Zr2Pt2GaSb (I-42d), at a pressure of 2 GPa by PET-MAD-S 1.6 (machine-learned potential) -> average volume per atom 20.4 A^3/atom
ZrTi3Ta4Si4 (I4mm) by r²SCAN-L -> enthalpy of formation -0.51 eV/atom
Li2Mg2SbAs (P4mm) by HSE06 -> computed min. direct gap 1.310 eV
La2Ni2Zn (C2/m) by r2SCAN -> N(E) within ~0.4 eV of EF 0.754 states/eV per atom
Au2InGaTe4 (P1) by rVV10 -> polycrystalline shear modulus in the Voigt-Reuss-Hill approximation 8.36 GPa, Hill Young's modulus EH 22.22 GPa, highest phonon frequency at q = 0 for the cell used in the calculation 214.8 cm⁻¹, Voigt-Reuss-Hill Poisson ratio ν_VRH 0.329
BaRhAsO6 (P312) by optPBE-vdW -> enthalpy of formation -1.65 eV/atom
In5N2PAs2 (R3m), +0.8% isotropic strain within the (0001) plane by PET-OMAD-S (machine-learned potential) (remark: without LO-TO splitting) -> highest Γ-point phonon frequency 514 cm⁻¹
Y3Pt2Zn (P4/mmm) by r2SCAN (remark: without LO-TO splitting) -> highest Γ-point phonon frequency 194 cm⁻¹
MgSn2S2Se (Immm) by PBEsol -> enthalpy of formation -0.72 eV/atom
FeCoSn4 (I422) by HSE06 -> N(E) within ~0.4 eV of EF 0.331 states/eV per atom, spin polarisation in the vicinity of the Fermi level 6.69 %, maximum local spin moment 2.975 Bohr magnetons
Gd2BiO2 (I4/mmm), -0.5% uniaxial strain along [001] by PBEsol+U -> N(E) within ~0.2 eV of EF 0.126 states/eV per atom, spin polarisation in the vicinity of the Fermi level -0.81 %, maximum local spin moment 6.856 Bohr magnetons
LaFBr2 (P63/mmc), uniaxial strain ε = -1.5% along [11-20] by HSE06+D3 -> min. optical phonon freq. at Γ (imag. as negative) 11.34 cm⁻¹
ZnAs2 (I4122), on the lattice of CdAs2 by M11 -> computed min. direct gap 5.328 eV [experiment: unstrained ZnAs2 (P21/c): band gap 0.98 eV (300 K, exciton line in transmission plus binding energy)]
AuTlI2Br2 (C2/c) by rVV10 (remark: doubtful: the gap is so narrow that the bands may be inverted) -> orientationally averaged effective hole mass (harmonic average) 1.029 m_e
PtAl4 (R-3m) by PBEsol -> B0 108 GPa
ceria (cerium dioxide), +2% isotropic strain within the (001) plane by r2SCAN -> strain energy 12.14 meV per atom, mean in-plane normal stress in the tension-positive convention 7.685 GPa
Ti3MoGe2 (P4/mmm) by r2SCAN -> crystallographic density Dx 6.763 g/cc, ⟨dNN⟩ 2.715 angstrom, lattice parameter a 3.330 angstrom, unit-cell parameter c 8.522 angstrom, average distance from the Ge site to its 14 nearest neighbors 2.930 angstrom
Mg2Si2PSb3 (C2) by HSE06 -> enthalpy of formation -0.19 eV/atom
Nb3B4 (Immm), sheared by +3% between the [010] and [001] axes by r²SCAN+SOC -> computed band gap 0.00 eV [experiment: unstrained Nb3B4 (Immm): band gap 0 eV (metallic, no gap)]
ε-Cu3Sn (Pmmn), +0.8% biaxial strain in the (001) plane by SevenNet-l3i5 (machine-learned potential) -> average volume per atom 14.5 A^3/atom [experiment: unstrained Cu3Sn (Pmmn): volume 14.05 Å³/atom (diffraction)]
ScTiNO2 (I212121) by PBEsol -> average electron effective mass 0.66 m_e
MoRuCu (I4mm) by optB88-vdW -> N(E) within ~0.2 eV of EF 0.995 states/eV per atom, Fermi velocity averaged over the Fermi surface 2.410 10⁵ m/s
Cu2AuSn2 (P3m1) by PBEsol (remark: without LO-TO splitting) -> highest Γ-point phonon frequency 191 cm⁻¹
TaGe2 (P6222), at 20 GPa by PET-OMAD-S (machine-learned potential) -> min. optical phonon freq. at Γ (imag. as negative) 106.5 cm⁻¹